DFT results

MACE-MPA-0 (machine-learned potential) gives rhombohedral zinc silicon nitride in #160 an average volume per atom of 10.9 Å3/atom. LDA+SOC predicts that YPd2Si2 in I4/mmm (on the lattice of YNi2Si2) has a computed energy gap of 0.00 eV. Experiment gives unstrained YPd2Si2 (I4/mmm) a band gap of 0 eV (a metal, no gap). DFT-PBEsol predicts that Nb2TiTaO8 in Pmmm has an E_f of -2.79 eV atom⁻¹. r2SCAN+D3(BJ) predicts that rhombohedral GaAl3P3As in #160 has an average electron effective mass of 0.34 m0.